Calculations on a (100) slab of orthorhombic FeCoNi (Imm2, #44) (film thickness 3.7 Å) with DFT-PBE yield a mean distance to the closest neighbouring atom of 2.347 Å, a slab thickness between the outermost nuclei of 2.333 Å and a closest atom–atom distance of 2.234 Å. Calculations on monoclinic Pb7S6Se (C2/m, #12) with r2SCAN+rVV10 (remark: doubtful) yield a hole effective mass mh* harmonically averaged over directions of 0.136 m_e. With DFT-PBE, we obtain for an Au_{Ni} center in C15 HfNi2 (Fd-3m, #227) (on 1 of 16 sublattice sites) a density of states within about 0.4 eV of the Fermi energy of 0.788 states/eV per atom. With DFT-HSE06, we obtain for a (11-20) slab of rhombohedral LiSbTe2 (R-3m, #166) (film thickness 4.3 Å) an electron affinity of 3.26 eV. With PET-MAD-S 1.6 (machine-learned potential), we obtain for tetragonal CSi3 (P-4m2, #115) a cell volume per atom of 14.5 Å³ per atom. With DFT-PBEsol, we obtain for a neutral S vacancy (4-fold site) in BaMo6S8 (R-3) (30-atom cell) a density of states within about 0.4 eV of the Fermi energy of 0.536 states/eV per atom. Calculations on the (001) surface of PdSe2 (Pa-3) (9.4 Å film) with DFT (LDA) yield a work function Φ of 5.02 eV. Experimentally, PdSe2 (puckered pentagonal layered, Pbca) has a work function of 4.88 eV (film, 20 layers, Kelvin probe force microscopy). With r2SCAN+rVV10, we obtain for the (100) surface of AgPt3Au2 (C2) (9.3 Å film) a work function Φ of 5.53 eV. With vdW-DF-cx, we obtain for an atomically thin sheet of triclinic MoTe4Br (P-1, #2) (2-layer stack) an IP of 4.99 eV. With DFT-PBE, we obtain for a (110) slab of orthorhombic Be3ZnO4 (Amm2, #38) (film thickness 6.4 Å) a calculated lowest direct bandgap of 2.740 eV. With DFT (LDA), we obtain for a B_{i}^{0} center in tetragonal molybdenum diarsenide (MoAs2) (I4/mmm, #139) (27-atom host supercell) a density of states within about 0.4 eV of the Fermi energy of 0.626 states/eV per atom. Calculations on orthorhombic ordered NiGe0.25Si0.75 (Amm2, #38) with DFT-r2SCAN yield a density of states within about 0.4 eV of the Fermi energy of 0.289 states/eV per atom. With DFT-PBEsol, we obtain for monoclinic ordered Ba0.5Sr1.5HgBi2 (Cm, #8) a formation energy per atom of -0.71 eV atom⁻¹. Calculations on the (111) surface of fluorite CdF2 (Fm-3m) (9.5 Å film) with HSE06@PBE yield a calculated electronic band gap of 5.12 eV. Experiment gives bulk CdF2 (Fm-3m) a band gap of 7.8 eV (an indirect gap, at an unstated temperature). With DFT (LDA), we obtain for an I_{Se} center (site 1 of 3) in trigonal ordered InSe0.75S0.25 (P3m1, #156) (on 1 of 12 sublattice sites) (remark: doubtful) a net spin magnetisation per cell of 0.000 μ_B and a largest single-site spin moment (m_max) of 0.000 μ_B. Calculations on an atomically thin sheet of rhombohedral carbon (C) (R-3m, #166) (3-layer stack) with DFT (LDA) (remark: doubtful) yield a work function Φ of 4.53 eV. Experiment gives C (graphene, P63/mmc) a work function of 4.5 eV (monolayer, UPS). Calculations on Rb2MnHgF6 (Fm-3m) with PBEsol+U (remark: doubtful) yield a cell volume per atom of 16.7 Å³ per atom. Calculations on monoclinic W6C5 (C2/m, #12) with DFT-PBEsol yield a bulk modulus B of 381 GPa. With DFT-PBEsol, we obtain for a N_{O} center (site 1 of 4) in monoclinic ordered Ge0.5Si0.5O2 (P21, #4) (on 1 of 16 sublattice sites) a ΔE_sub of 5.00 eV. Calculations on S substituting for N (next to 2 Ge and 1 Si) in GeSiN2O (P21) (12.5% S) with DFT-PBE yield a calculated largest Eg near the Fermi energy of 1.423 eV and a calculated energy separation between the highest filled and lowest empty states of 0.455 eV. Calculations on B1 niobium monocarbide with DFT (LDA) yield a density of states within about 0.4 eV of the Fermi energy of 0.374 states/eV per atom. Calculations on a (0001) surface slab of magnesium metastannate (MgSnO3) (thickness of about 10 Å, with substitution of the outermost Mg by Ca) with DFT-PBE yield an electron affinity of 1.07 eV. Calculations on a (100) slab of orthorhombic ScNbB2 (Pmn21, #31) (film thickness 9.5 Å) with DFT-r2SCAN yield a density of states within about 0.2 eV of the Fermi energy of 0.497 states/eV per atom. Calculations on Bi substituting for Hf in ZrHfO4 (I-4m2) (1 in 5) with DFT-PBE yield a lattice parameter along the a axis of 4.049 Å, a c of 10.83 Å, a ⟨dNN⟩ (dopant site, 6-fold coordination) of 2.232 Å and a ΔV_atom/V_atom of 2.522 %. With DFT-r2SCAN, we obtain for an atomically thin sheet of rhombohedral Zn2PBr (R3m, #160) (2-layer stack) an IP of 4.21 eV. With DFT-PBE, we obtain for Bi substituting for Ge (site 3 of 6) in Sc5Ta5Ge6 (Pm) (8.33% Bi) a density of states within about 0.4 eV of the Fermi energy of 0.620 states/eV per atom. With EAM (force field), we obtain for rhombohedral Pt3Pd2 (R-3m, #166) an elastic modulus C44 of 55.31 GPa. Calculations on a Sn_{Al} center (4-fold site) in rhombohedral magnesium aluminum oxide (MgAl2O4) (R3m, #160) (on 1 of 8 sublattice sites) with DFT-PBEsol (remark: doubtful) yield a net spin magnetisation per cell of 0.440 μ_B and a largest single-site spin moment (m_max) of 0.130 μ_B. With DFT-PBE, we obtain for tetragonal SnSi2Ge3 (I-4m2, #119) (remark: doubtful: it includes the strain energy of another functional's geometry) a formation energy per atom of 0.09 eV atom⁻¹. With AM05, we obtain for cubic Mg3CuO4 (Pm-3m, #221) a density of states within about 0.4 eV of the Fermi energy of 0.167 states/eV per atom. Calculations on a v_{S}^{0} center in anti-PbCl2-type rubidium sulphide (supercell size: 24 atoms, chemical potential limit: S-rich) with PET-OMat-S+D3(BJ) (machine-learned potential) yield a formation energy E_f of 4.19 eV. Calculations on the (110) surface of zinc-blende SiGe (F-43m) (5.9 Å film, hydrogen-capped) with DFT-r2SCAN yield an electron affinity of 3.06 eV.